- Sn2ReZrS8 [C2/m]: DFT-r2SCAN ρ 4.602 g/cm^3, mean nearest-neighbor separation 2.466 Å, lattice parameter a 12.60 Å, lattice parameter b 7.447 Å, lattice parameter c 7.047 Å, conventional-cell β 122.7 degrees
- SnCr2FeO6 [R3]: DFT-r2SCAN ρ 5.903 g/cm^3, mean nearest-neighbor separation 1.992 Å, lattice parameter a 5.139 Å, lattice parameter c 13.82 Å, average of the 6 shortest interatomic distances from the Fe site 2.120 Å
- Hg4SSe2Te [C2/m]: DFT-r2SCAN ρ 9.567 g/cm^3, mean nearest-neighbor separation 2.793 Å, lattice parameter a 13.58 Å, lattice parameter b 4.069 Å, lattice parameter c 7.138 Å, conventional-cell β 99.76 degrees
- Mo2HfO [Cmmm]: DFT-r2SCAN ρ 11.05 g/cm^3, mean nearest-neighbor separation 2.202 Å, lattice parameter a 4.446 Å, lattice parameter b 8.995 Å, lattice parameter c 2.903 Å, average of the 2 shortest interatomic distances from the Mo site 2.195 Å
- Be3ZnSe4 [Amm2]: DFT-r2SCAN ρ 4.564 g/cm^3, mean nearest-neighbor separation 2.261 Å, lattice parameter a 3.736 Å, lattice parameter b 7.489 Å, lattice parameter c 10.62 Å, average of the 4 shortest interatomic distances from the Be site 2.263 Å
- AlGa3In4P8 [P-4m2]: DFT-r2SCAN ρ 4.272 g/cm^3, mean nearest-neighbor separation 2.426 Å, lattice parameter a 4.008 Å, lattice parameter c 22.83 Å, average of the 4 shortest interatomic distances from the P site 2.462 Å
- BaSrZnMoO6 [F-43m]: DFT-HSE06 ρ 6.226 g/cm^3, mean nearest-neighbor separation 2.109 Å, lattice parameter a 8.013 Å, average of the 6 shortest interatomic distances from the Mo site 1.902 Å
- RbFeS2 [C2/c]: DFT-HSE06 ρ 2.995 g/cm^3, mean nearest-neighbor separation 2.574 Å, lattice parameter a 7.385 Å, lattice parameter b 11.93 Å, lattice parameter c 5.593 Å, conventional-cell β 112.3 degrees; vs experiment: density 3.21 g/cm³ (X-ray density, X-ray diffraction), a = 7.223, b = 11.725, c = 5.43 Å (diffraction, on the paper's own axes)
- AlPSe4 [I-4]: DFT-PBEsol ρ 4.067 g/cm^3, mean nearest-neighbor separation 2.259 Å, lattice parameter a 5.784 Å, lattice parameter c 9.125 Å, average distance from the Se site to its first coordination shell 2.228 Å
- Zr3TiPd2 [Amm2]: DFT-r2SCAN ρ 7.768 g/cm^3, mean nearest-neighbor separation 2.836 Å, lattice parameter a 4.639 Å, lattice parameter b 4.636 Å, lattice parameter c 10.62 Å, average nearest-neighbor distance around Zr (CN = 14) 3.124 Å
- Ti5Si [Cmmm]: DFT-r2SCAN ρ 4.591 g/cm^3, mean nearest-neighbor separation 2.734 Å, lattice parameter a 3.907 Å, lattice parameter b 12.96 Å, lattice parameter c 3.820 Å, average of the 12 shortest interatomic distances from the Si site 2.815 Å
- Tl3KBr4 [Pm-3m]: DFT-r2SCAN ρ 5.445 g/cm^3, mean nearest-neighbor separation 3.334 Å, lattice parameter a 6.667 Å, average nearest-neighbor distance around K (CN = 6) 3.334 Å, average nearest-neighbor distance around Tl (CN = 6) 3.334 Å
- CuNiCa [Imma]: DFT-r2SCAN ρ 5.670 g/cm^3, mean nearest-neighbor separation 2.697 Å, lattice parameter a 5.074 Å, lattice parameter b 5.180 Å, lattice parameter c 7.236 Å, average of the 12 shortest interatomic distances from the Cu site 2.784 Å
- W [Ibam]: DFT-r2SCAN ρ 18.73 g/cm^3, mean nearest-neighbor separation 2.613 Å, lattice parameter a 4.601 Å, lattice parameter b 8.179 Å, lattice parameter c 5.196 Å, average distance from the W site to its first coordination shell 2.816 Å; vs experiment: W (cubic, Im-3m): density 19.3 g/cm³
- vanadium diphosphide [C2/m]: DFT-r2SCAN ρ 4.588 g/cm^3, mean nearest-neighbor separation 2.367 Å, lattice parameter a 8.409 Å, lattice parameter b 3.113 Å, lattice parameter c 7.154 Å, conventional-cell β 119.2 degrees; vs experiment: density 4.557 g/cm³ (X-ray), a = 8.463, b = 3.105, c = 7.169 Å (Rietveld refinement of powder XRD, on the paper's own axes)
- Pd [Fm-3m], +0.8% biaxial strain in the (110) plane: DFT-r2SCAN ρ 11.76 g/cm^3, mean nearest-neighbor separation 2.739 Å, d_min(Pd–first shell) 2.739 Å, distance from palladium to the furthest atom in its first coordination sphere 2.786 Å, out-of-plane strain normal to (110) -0.907 %; vs experiment: unstrained Pd (Fm-3m): density 12.02 g/cm³ (at STP)